Task: estimate the Tersoff (force field) result for alpha-cristobalite SiO₂ (space group P4₁2₁2, No. 92).
Answer: volume 15.3 Å³/atom
As measured, SiO2 (P41212) has a volume of 14.40 Å³/atom (338 K, diffraction).